First-principles data

At the DFT-r2SCAN level, an Au-for-Cu substitution (AuCu) in trigonal Cu2Al3 (P-3m1, trigonal) (1 in 12) shows a unit-cell edge length a of 4.122 Å, a c of 5.026 Å, an average distance from the impurity site to the 11 nearest atoms of 2.697 Å and a relative change in mean atomic volume of 1.793 %.
At the DFT-PBEsol level, 21R-SiC (R3m) shows a unit-cell edge length a of 3.079 Å and a c of 52.86 Å. In experiments on it, a = 3.08, c = 52.89 Å (21R).
At the DFT-PBEsol level, rhombohedral InFe3O6 (R3, rhombohedral) shows a unit-cell edge length a of 5.119 Å and a c of 13.80 Å.
According to PBE+D3(BJ), trigonal CuI (P3m1, trigonal) has a unit-cell edge length a of 4.078 Å and a c of 21.24 Å.
According to DFT (LDA), Si substituting for Al (next to 3 Ag, 6 Al, 1 Ni and 1 Pt) in PtNiAg2Al6 (Cm) (16.7% Si) has a unit-cell edge length a of 12.40 Å, a b lattice parameter of 4.208 Å, a c of 7.313 Å, an average distance from the impurity site to the 11 nearest atoms of 2.816 Å and a relative change in mean atomic volume of -0.641 %.
According to DFT-PBEsol, a Cd-for-Al substitution (CdAl) (site 4 of 4) in monoclinic ordered Ga0.2Al0.8As (Cm, monoclinic) (1 in 20) has a unit-cell edge length a of 13.34 Å, a b lattice parameter of 4.022 Å, a c of 9.830 Å, an average distance from the impurity site to the 4 nearest atoms of 2.582 Å and a relative change in mean atomic volume of 0.681 %.
According to DFT-PBEsol, Al substituting for Ta in TaSiCSn (Pmm2) (12.5% Al) has a unit-cell edge length a of 2.984 Å, a b lattice parameter of 3.126 Å, a c of 7.196 Å, an average distance from the impurity site to the 8 nearest atoms of 3.045 Å and a relative change in mean atomic volume of 1.552 %.
At the DFT-PBEsol level, GeSi3C3Sn (Cm) shows a unit-cell edge length a of 6.786 Å, a b lattice parameter of 6.880 Å, a c of 5.756 Å, a density ρ of 4.677 g/cm^3, an average nearest-neighbor distance of 1.999 Å and a conventional unit-cell parameter β of 124.6 °.
According to DFT-PBEsol, an I-for-S substitution (IS) in tetragonal ordered CdS0.5Se0.5 (P4/mmm, tetragonal) (1 in 8) has a unit-cell edge length a of 3.940 Å, a c of 5.567 Å, an average distance from the impurity site to the 6 nearest atoms of 2.998 Å and a relative change in mean atomic volume of 2.957 %.
According to DFT-PBEsol, a Sb-for-Te substitution (SbTe) (site 4 of 5) in trigonal Zn6SeTe5 (P3m1, trigonal) (20% Sb) has a unit-cell edge length a of 4.191 Å, a c of 21.19 Å, an average distance from the impurity site to the 4 nearest atoms of 2.635 Å and a relative change in mean atomic volume of -0.649 %.
At the DFT-PBEsol level, a Bi-for-Pb substitution (BiPb) (4-fold site) in monoclinic Pb3ZrTi2O9 (Pm, monoclinic) (1 in 6) shows a unit-cell edge length a of 5.777 Å, a b lattice parameter of 3.986 Å, a c of 8.946 Å, an average distance from the impurity site to the 4 nearest atoms of 2.314 Å and a relative change in mean atomic volume of 0.216 %.
At the DFT-PBEsol level, Cd substituting for Au in SrAuSi3 (I4mm) (under +0.75% of biaxial strain in the (001) plane (on the ordered crystal's own axes), 1 in 9) shows a unit-cell edge length a of 4.413 Å, a c of 9.836 Å, an average distance from the impurity site to the 5 nearest atoms of 2.627 Å and a relative change in mean atomic volume of 0.526 %.
According to DFT (LDA), monoclinic SnSi5 (C2/m, monoclinic) has a unit-cell edge length a of 13.11 Å, a b lattice parameter of 3.947 Å, a c of 11.19 Å and a conventional unit-cell parameter β of 115.3 °.
At the r²SCAN+D3(BJ) level, trigonal YBr (P-3m1, trigonal) shows a unit-cell edge length a of 3.761 Å and a c of 9.986 Å.
According to DFT-PBEsol, a Zn-for-Al substitution (ZnAl) (next to 6 Al, 3 Ta and 3 Ti) in trigonal Ti5TaAl2C4 (P3m1, trigonal) (25% Zn) has a unit-cell edge length a of 3.066 Å, a c of 18.44 Å, an average distance from the impurity site to the 12 nearest atoms of 2.950 Å and a relative change in mean atomic volume of -0.156 %.
According to PBE+D3(BJ), monoclinic ZrSnS2Se2 (Pm, monoclinic) has a unit-cell edge length a of 5.944 Å, a b lattice parameter of 3.697 Å and a c of 6.569 Å.
At the r²SCAN+D3(BJ) level, a Cl-for-Te substitution (ClTe) (site 1 of 3) in trigonal Hf2ZrSe3Te3 (P3m1, trigonal) (16.7% Cl) shows a unit-cell edge length a of 3.812 Å, a c of 19.35 Å, an average distance from the impurity site to the 3 nearest atoms of 2.690 Å and a relative change in mean atomic volume of -2.706 %.
At the PBE+D3(BJ) level, rhombohedral BiScSe2Te (R3m, rhombohedral) shows a unit-cell edge length a of 4.040 Å, a c of 28.91 Å, a density ρ of 6.576 g/cm^3, an average nearest-neighbor distance of 2.823 Å and a mean interlayer distance of 9.636 Å.
At the DFT-r2SCAN level, cubic CsSbO3 (Pm-3m, cubic) shows a unit-cell edge length a of 4.136 Å, a density ρ of 7.105 g/cm^3, an average nearest-neighbor distance of 2.239 Å and an average distance from Sb to its 6 nearest neighbors of 2.068 Å.
According to DFT-PBE, Ga substituting for Si in VCoSi (F-43m) (1 in 8) has a unit-cell edge length a of 5.446 Å, an average distance from the impurity site to the 4 nearest atoms of 2.409 Å and a relative change in mean atomic volume of 0.968 %.
At the rev-vdW-DF2 level, α-GeSe shows a unit-cell edge length a of 11.08 Å, a b lattice parameter of 3.897 Å, a c of 4.373 Å, a density ρ of 5.333 g/cm^3, an average nearest-neighbor distance of 2.584 Å and a mean interlayer distance of 5.539 Å. In experiments on it, a = 10.84 Å (orthorhombic layered alpha phase, powder, Pnma setting, X-ray diffraction reference card, on the paper's own axes) and the density is 5.56 g/cm³ (orthorhombic).
According to DFT-PBEsol, rhombohedral Hf2Zr2C3N (R-3m, rhombohedral) has a unit-cell edge length a of 3.265 Å, a c of 31.95 Å, a density ρ of 9.956 g/cm^3, an average nearest-neighbor distance of 2.279 Å and a minimum distance between any two atoms of 2.247 Å.
At the DFT-PBEsol level, Ba substituting for Sr in Sr2Pt5Cd5 (Amm2) (16.7% Ba) shows a unit-cell edge length a of 9.167 Å, a b lattice parameter of 5.693 Å, a c of 9.491 Å, an average distance from the impurity site to the 19 nearest atoms of 3.546 Å and a relative change in mean atomic volume of 0.566 %.
According to DFT-PBEsol, BeZnSnGeP4 (I-4) has a unit-cell edge length a of 5.398 Å, a c of 10.76 Å, a density ρ of 4.128 g/cm^3, an average nearest-neighbor distance of 2.253 Å and a minimum distance between any two atoms of 2.164 Å.